Calculated properties

MoSeTe in R3m, rhombohedral | PBE+D3(BJ) | a-axis lattice constant: 3.395 Å | lattice constant c: 19.72 Å | mass density: 7.654 g/cm³ | mean nearest-neighbor separation: 2.597 Å | average spacing between neighboring layers: 6.574 Å
molybdenum(IV) telluride, tungsten-on-molybdenum substitution in a sheet, 1 of 12 replaced | DFT (PBEsol) | a-axis lattice constant: 3.485 Å | thickness between the outermost atoms: 3.607 Å | avg. dopant–NN distance (6 neighbors): 2.707 Å | change in the in-plane area per atom: 0.037 %
ordered CdSe0.5S0.5 in P-4m2, tetragonal, arsenic-on-selenium substitution (site 2 of 2), 1 of 6 replaced | DFT (PBEsol) | a-axis lattice constant: 4.173 Å | lattice constant c: 18.23 Å | avg. dopant–NN distance (4 neighbors): 2.590 Å | volumetric strain based on volume per atom: -0.266 %
ordered Si0.5Ge0.5 in P63mc, hexagonal | DFT (PBEsol) | a-axis lattice constant: 3.920 Å | lattice constant c: 12.88 Å
wurtzite aluminium nitride in P63mc, hexagonal, carbon-on-nitrogen substitution, 12.5% C doping | r2SCAN meta-GGA | a-axis lattice constant: 3.142 Å | lattice constant c: 4.983 Å | avg. dopant–NN distance (4 neighbors): 1.955 Å | volumetric strain based on volume per atom: 2.278 %
costibite (cobalt sulfoantimonide) | DFT (PBEsol) | a-axis lattice constant: 3.583 Å | lattice parameter b: 4.787 Å | lattice constant c: 5.755 Å | mass density: 7.158 g/cm³ | mean nearest-neighbor separation: 2.316 Å | closest atom–atom distance: 2.246 Å [experimental value: a = 3.608, b = 4.873, c = 5.852 Å (diffraction, on the paper's own axes), density = 6.89 g/cm³ (costibite, calculated from X-ray cell)]
HfZrS3O in Amm2, orthorhombic, nitrogen-on-oxygen substitution, 1 of 4 replaced | DFT (PBE) | a-axis lattice constant: 3.567 Å | lattice parameter b: 8.677 Å | lattice constant c: 7.690 Å | avg. dopant–NN distance (3 neighbors): 2.053 Å | volumetric strain based on volume per atom: 0.353 %
beta-Sn3N4 in P63/m, O substituting for N (site 1 of 2), 1 in 16 | DFT (PBEsol) | a-axis lattice constant: 8.839 Å | lattice constant c: 3.458 Å | avg. dopant–NN distance (3 neighbors): 2.089 Å | volumetric strain based on volume per atom: 0.878 %
Cd3Hg3S5Se in P3m1 | r2SCAN meta-GGA | a-axis lattice constant: 4.214 Å | lattice constant c: 20.59 Å
ordered W0.5Mo0.5Te2 in Pmma, orthorhombic | rVV10 | a-axis lattice constant: 14.23 Å | lattice parameter b: 3.599 Å | lattice constant c: 6.234 Å | mass density: 8.218 g/cm³ | mean nearest-neighbor separation: 2.766 Å | average spacing between neighboring layers: 7.116 Å
gallium mononitride in Cmc21, orthorhombic, at a (11-20) biaxial strain of -1.5% | DFT (PBEsol) | a-axis lattice constant: 3.216 Å | lattice parameter b: 5.430 Å | lattice constant c: 5.108 Å
ScGaN2 in P4/mmm | DFT (PBEsol) | a-axis lattice constant: 3.082 Å | lattice constant c: 4.391 Å | mass density: 5.682 g/cm³ | mean nearest-neighbor separation: 2.179 Å | mean bond length at the Ga site for 6-fold coordination: 2.185 Å
Zn3In2Te6 in P3m1, trigonal, mercury-on-indium substitution (4-fold site), 1 of 6 replaced | rVV10 | a-axis lattice constant: 4.392 Å | lattice constant c: 21.42 Å | avg. dopant–NN distance (4 neighbors): 2.875 Å | volumetric strain based on volume per atom: -0.273 %
potassium chromite in C2/m, monoclinic | r2SCAN meta-GGA | a-axis lattice constant: 5.253 Å | lattice parameter b: 3.055 Å | lattice constant c: 6.214 Å
δ-molybdenum mononitride in P63mc, hexagonal, tin-on-molybdenum substitution (site 2 of 2), 12.5% Sn doping | r2SCAN meta-GGA | a-axis lattice constant: 5.785 Å | lattice constant c: 5.768 Å | avg. dopant–NN distance (6 neighbors): 2.297 Å | volumetric strain based on volume per atom: 3.567 %
Co3NiSi4 in R3, rhombohedral, copper-on-nickel substitution, 1 of 4 replaced | DFT (PBEsol) | a-axis lattice constant: 6.226 Å | lattice constant c: 7.666 Å | avg. dopant–NN distance (13 neighbors): 2.539 Å | volumetric strain based on volume per atom: 0.621 %
Co3Ir in P63/mmc | DFT (PBE) | a-axis lattice constant: 5.136 Å | lattice constant c: 4.124 Å | mass density: 13.01 g/cm³ | mean nearest-neighbor separation: 2.524 Å | closest atom–atom distance: 2.513 Å
potassium hexachloroniobate(V) in P21, monoclinic, hafnium-on-niobium substitution, 1 of 4 replaced | PBE+D3(BJ) | a-axis lattice constant: 6.809 Å | lattice parameter b: 10.10 Å | lattice constant c: 6.809 Å | avg. dopant–NN distance (6 neighbors): 2.444 Å | volumetric strain based on volume per atom: 0.909 %
silicon(IV) oxide in P6322, hexagonal, silver-on-silicon substitution, 1 of 12 replaced | DFT (PBEsol) | a-axis lattice constant: 5.072 Å | lattice constant c: 8.792 Å | volumetric strain based on volume per atom: 1.982 %
ordered Ta0.5Nb0.5B in Amm2, orthorhombic | DFT (PBEsol) | a-axis lattice constant: 3.148 Å | lattice parameter b: 3.269 Å | lattice constant c: 8.665 Å | mass density: 11.00 g/cm³ | mean nearest-neighbor separation: 2.135 Å | closest atom–atom distance: 1.882 Å
Ta3NbAs3P in C2, monoclinic, tungsten-on-niobium substitution, 1 of 4 replaced | DFT (PBE) | a-axis lattice constant: 4.855 Å | lattice parameter b: 11.63 Å | lattice constant c: 4.852 Å | avg. dopant–NN distance (6 neighbors): 2.589 Å | volumetric strain based on volume per atom: -0.527 %
MoGeSi in I4mm, tetragonal | DFT (PBE) | a-axis lattice constant: 3.277 Å | lattice constant c: 8.084 Å
carbon in I41/amd, tetragonal, boron at a substitutional site, -1% biaxial strain in the (001) plane, 1/32 doping | DFT (PBEsol) | a-axis lattice constant: 2.490 Å | lattice constant c: 3.586 Å | avg. dopant–NN distance (4 neighbors): 1.578 Å | volumetric strain based on volume per atom: 0.565 %
Zn3Al2SnO8 in Cm, monoclinic, silicon-on-aluminum substitution (site 2 of 2), 1 of 4 replaced | r2SCAN meta-GGA | a-axis lattice constant: 17.14 Å | lattice parameter b: 3.211 Å | lattice constant c: 5.500 Å | avg. dopant–NN distance (5 neighbors): 1.755 Å | volumetric strain based on volume per atom: 0.498 %
In2AlAs3 in I-4m2 | DFT (PBE) | a-axis lattice constant: 4.261 Å | lattice constant c: 18.11 Å
ordered WSe1.25S0.75 in Cm, monoclinic | PBE+D3(BJ) | a-axis lattice constant: 25.77 Å | lattice parameter b: 3.232 Å | lattice constant c: 5.587 Å
AuAlSn2 in P-3m1 | DFT (PBEsol) | a-axis lattice constant: 4.509 Å | lattice constant c: 5.164 Å | mass density: 8.425 g/cm³ | mean nearest-neighbor separation: 2.733 Å | closest atom–atom distance: 2.582 Å
Y2PF3 in Cmmm, orthorhombic, carbon-on-phosphorus substitution, 1 of 4 replaced | r2SCAN meta-GGA | a-axis lattice constant: 7.871 Å | lattice parameter b: 8.596 Å | lattice constant c: 4.071 Å | avg. dopant–NN distance (4 neighbors): 2.547 Å | volumetric strain based on volume per atom: -3.886 %
TaNb5N6 in Pmm2 | DFT (PBEsol) | a-axis lattice constant: 2.933 Å | lattice parameter b: 8.580 Å | lattice constant c: 5.078 Å
In3Ga2As3Sb2 in R3m, rhombohedral | DFT (PBE) | a-axis lattice constant: 4.385 Å | lattice constant c: 53.82 Å | mass density: 5.294 g/cm³ | mean nearest-neighbor separation: 2.616 Å | closest atom–atom distance: 2.497 Å
Al3P2As in I-4m2, tetragonal, titanium-on-aluminum substitution (next to 4 P), 1 of 15 replaced | DFT-LDA | a-axis lattice constant: 3.902 Å | lattice constant c: 16.49 Å | avg. dopant–NN distance (4 neighbors): 2.401 Å | volumetric strain based on volume per atom: 0.501 %
2-manganese tetraphosphide in P-1, triclinic, tin-on-phosphorus substitution (site 1 of 4), 1 of 24 replaced | DFT (PBE) | a-axis lattice constant: 5.184 Å | lattice parameter b: 5.878 Å | lattice constant c: 5.908 Å | avg. dopant–NN distance (4 neighbors): 2.453 Å | volumetric strain based on volume per atom: 3.209 %